At the r²SCAN level, the tetragonal Zr2Cu(102) surface (space group I4/mmm, no. 139) shows a γ_surf of 1.90 J m-2.
At the r2SCAN+U level, Sc3VO6 (space group Ibca) shows a V/N of 11.5 A^3/atom.
According to r2SCAN+U, rhombohedral NaBi2FeO6 (space group R3, no. 146) has a V/N of 13.5 A^3/atom.
At the Boltzmann equation in the hybrid HSE06 level, In5PbSb3Te (space group P1) (temperature: 300) (remark: without scattering by electrons; metallic, and in good metals electrons carry most of the heat; the lattice part leaves out scattering by electrons, so may be too high) shows a HSE06-BTE ⟨κl⟩ at room temperature of 3.67 W/mK, a min. principal κL (300 K, BTE, HSE06) of 3.61 W/mK and a max-to-min anisotropy ratio of the phonon thermal conductivity at room temperature from HSE06 BTE calculations of 1.05.
According to r²SCAN, orthorhombic TaRhP (space group Pnma, no. 62) has an E_form of -0.85 eV atom⁻¹.
At the r²SCAN level, the rhombohedral Sr2Pd3In(20-25) surface (space group R-3m, no. 166) shows a γ_surf of 0.78 J m-2.
At the r2SCAN+rVV10 level, the cubic SrSn3Se4(210) surface (space group Pm-3m, no. 221) shows a γ_surf of 0.45 J m-2.
At the r²SCAN level, the CuInSnS4 thiospinel(110) surface (space group Imma, no. 74) (remark: may be polar) shows a γ_surf of 0.51 J m-2.
According to r²SCAN, CaNi2Cu3 (space group Cmmm) has a lowest optical phonon frequency at Γ of 101 1/cm and a maximum zone-center phonon frequency without the nonanalytic correction of 296 1/cm.
According to HSE, monoclinic ordered InTe0.75Se0.25 (space group P2/c, no. 13) has a theoretical band gap of 0.00 eV.
At the r2SCAN, of the electrons alone, at long wavelengths level, orthorhombic Li2SiSe3 (space group Cmc2_1, no. 36) shows a birefringence Δn of 0.128 and a refr. index of 2.176.
According to r²SCAN, trigonal CaMn2Bi2 (space group P-3m1, no. 164) (remark: without scattering by spins) has a κph,a (300 K, r2SCAN BTE) of 4.16 W/mK, a lattice contribution to the thermal conductivity along b at room temperature (Boltzmann transport, r2SCAN meta-GGA) of 4.16 W/mK, a lattice thermal conductivity along [001] at room temperature obtained by solving the BTE with r2SCAN force constants of 3.85 W/mK, a κL (avg., isotopically pure, 300 K, r2SCAN-BTE) of 4.06 W/mK and a maximum directional lattice thermal conductivity at room temperature from the Boltzmann transport equation with r2SCAN of 4.16 W/mK.
According to r²SCAN, Lu3Ni6Al2 (space group Im-3m) has a V/N of 15.2 A^3/atom.
At the Boltzmann equation in the hybrid HSE06 level, orthorhombic YMoO3 (space group Pnma, no. 62) (temperature: 300) (remark: without scattering by spins) shows a HSE06-BTE ⟨κl⟩ at room temperature of 2.46 W/mK, a min. principal κL (300 K, BTE, HSE06) of 2.08 W/mK and a max-to-min anisotropy ratio of the phonon thermal conductivity at room temperature from HSE06 BTE calculations of 1.50.
According to GGA-PBEsol, the (10-10) surface of D019 Ti3In (space group P63/mmc) has a γ_surf of 1.85 J m-2.
According to r²SCAN, β-lithium orthovanadate has a V/N of 10.5 A^3/atom. Experimentally, it has a volume of 10.65 Å³/atom (diffraction).
At the linear response in r2SCAN level, ZrTiC (space group Imma) shows an electron-phonon mass enhancement parameter λ at the r2SCAN level of 0.16.
According to r²SCAN, rhombohedral LiAg6F12 (space group R-3, no. 148) has a theoretical band gap of 0.00 eV.
At the r²SCAN level, tetragonal MnFe4B2P (space group I4/mcm, no. 140) shows a principal plasma energy ratio ħω_p,mid/ħω_p,max of 1, an integrated solar absorptance A_sol of an optically flat surface of 43 %, a visible light transmission (VLT) at 200 nm film thickness of 0.00 %, a negative of the ratio of the real to the imaginary part of the permittivity at 555 nm of 0.05, an optical reflectance for 555 nm light of 53 % and a reflectivity difference ΔR between polarisations at λ = 555 nm of 2 points.
At the r²SCAN level, orthorhombic La2In3Ge3 (space group Pmmm, no. 47) shows a magnetic moment per atom of 0.00 μ_B/atom.
At the HSE level, orthorhombic HgCdPCl (space group Pmma, no. 51) shows a theoretical band gap of 2.60 eV.
According to AMSET without the carriers' screening of phonons (r2SCAN's bands fitted to HSE06's, with spin-orbit coupling), monoclinic NaInCl3 (space group P2_1, no. 4) (temperature: 900, bands: hse06, carriers: electrons, doping: 19) has an electron mobility at 900 K (AMSET) of 0.0 cm²/(V s), an electron mobility μe at 900 K along the second-highest-mobility axis (AMSET) of 0.0 cm²/(V s), a fraction of electron scattering due to polar phonons in the pure crystal at 900 K of 99 %, a polar optical phonon scattering rate of electrons in the pure crystal at 900 K of 2339.9 per ps, a μe (n = 10¹⁹ cm⁻³, 900 K, AMSET) of 0.0 cm²/(V s) and an electrical conductivity at an electron concentration of 10¹⁹ cm⁻³ and 900 K (AMSET) of 1 S/cm.
At the r²SCAN level, BeTe (space group F-43m) shows a κph,a (300 K, r2SCAN BTE) of 77.28 W/mK, a lattice contribution to the thermal conductivity along b at room temperature (Boltzmann transport, r2SCAN meta-GGA) of 77.28 W/mK, a lattice thermal conductivity along [001] at room temperature obtained by solving the BTE with r2SCAN force constants of 77.28 W/mK, a phonon MFP at 50% of cumulative κL at room temperature from the Boltzmann transport equation with r2SCAN of 161.2 nm, a κL (avg., isotopically pure, 300 K, r2SCAN-BTE) of 152.26 W/mK and a τ_4ph⁻¹/τ_tot⁻¹ for heat-carrying modes (r2SCAN-BTE, T = 300 K) of 10.1 %.
According to rev-vdW-DF2, CH2ClF (space group P21) has a magnetic moment per atom of 0.00 μ_B/atom.
According to HSE06+D3, tetragonal ZnIn2SnP4 (space group I-42m, no. 121) has a theoretical band gap of 1.69 eV.
At the r2SCAN+rVV10 level, ordered inverse spinel zinc orthostannate (space group P4_122, no. 91) (temperature: 300) shows a lattice thermal conductivity along [001] at room temperature obtained by solving the BTE with r2SCAN force constants of 10.44 W/mK.
According to r²SCAN, Ca2BiScO6 (space group P21/c) has a κph,a (300 K, r2SCAN BTE) of 3.93 W/mK, a lattice contribution to the thermal conductivity along b at room temperature (Boltzmann transport, r2SCAN meta-GGA) of 3.89 W/mK, a lattice thermal conductivity along [001] at room temperature obtained by solving the BTE with r2SCAN force constants of 4.27 W/mK, a phonon MFP at 50% of cumulative κL at room temperature from the Boltzmann transport equation with r2SCAN of 42.1 nm, a κL (avg., isotopically pure, 300 K, r2SCAN-BTE) of 4.14 W/mK and a τ_4ph⁻¹/τ_tot⁻¹ for heat-carrying modes (r2SCAN-BTE, T = 300 K) of 12.3 %.
According to r²SCAN, tetragonal Ba3InN (space group P4/mbm, no. 127) has an E_form of -0.52 eV atom⁻¹.
According to r2SCAN+U, orthorhombic PdCr2O6 (space group Pnnm, no. 58) has a mass per unit volume of 5.50 g/cc and a decomposition energy ΔEd (compound minus competing phases) of 54 meV atom⁻¹.
At the r²SCAN level, Cs6Au3Hg (space group P21/m) shows a magnetic moment per atom of 0.00 μ_B/atom.
According to a photodiode's simulation (drift-diffusion, with HSE06's gap and AMSET on r2SCAN's bands), rhombohedral ordered Mg0.5Hg0.5O (space group R-3m, no. 166) has a photodiode 3 dB bandwidth of 6.31 GHz, a bandwidth × quantum efficiency of 6.31 GHz, a saturation photocurrent density of 272.4 A/cm² and a QE (λ = 193 nm) of 100 %.
At the r²SCAN level, hexagonal TmMn6Ga2Sn4 (space group P6/mmm, no. 191) shows a bulk modulus of 68 GPa.